Simulation summary

At the revTPSS level, Pt2Ir2SiGe3 (space group Pm) shows a volume of 15.4 Å³/atom.
At the r2SCAN meta-GGA level, monoclinic AlGa$_2$BAs$_4$ (space group Cm) shows a volume of 20.4 Å³/atom.
According to r2SCAN meta-GGA, matlockite-type BaFCl (space group P4/nmm) has a volume of 23.3 Å³/atom. In experiments on it, the volume is 23.56 Å³/atom (diffraction).
According to DFT (PBE), orthorhombic ordered Zr$_{0.5}$Ti$_{0.5}$Si (space group Pmn2$_1$) ((010) biaxial strain, ε = +2%) has a volume of 16.7 Å³/atom.
According to MACE-MPA-0 (machine-learned potential), orthorhombic H$_2$Hg$_2$SiO$_5$ (space group Imm2) (remark: doubtful: it relaxed to a cell whose proportions differ from the given one's by over 8%) has a volume of 15.2 Å³/atom.
At the DFT (PBE) level, beta′-AgZn (space group Pm-3m) (+0.5% uniaxial strain along [111]) shows a volume of 16.2 Å³/atom. Experiment gives unstrained AgZn (Pm-3m) a volume of 15.72 Å³/atom (diffraction).
According to DFT-LDA, alpha-quartz germanium oxide has a volume of 12.9 Å³/atom. Experimentally, GeO2 (P3221) has a volume of 13.54 Å³/atom (298 K, diffraction).
According to DFT (PBE), Hg-1223 (Cu$_3$Ca$_2$Ba$_2$HgO$_8$) ((001) biaxial strain, ε = -0.5%) has a volume of 15.4 Å³/atom.
At the DFT (PBE) level, farringtonite Mg3P2O8 (space group P21/c) shows a volume of 12.6 Å³/atom. As measured, it has a volume of 12.18 Å³/atom (diffraction).
According to CHGNet 0.3.0 (machine-learned potential), ε-FeSi (space group P213) has a volume of 10.9 Å³/atom.
According to DFT (PBE), PtNiSi2 (space group Pmn21) (at 6 GPa) has a volume of 13.5 Å³/atom.
According to DFT (PBE), orthorhombic Ag-Cu-Sn compound Ag$_3$Cu$_3$Sn$_2$ (space group Pmm2) ((100) biaxial strain, ε = +1.5%) has a volume of 17.3 Å³/atom.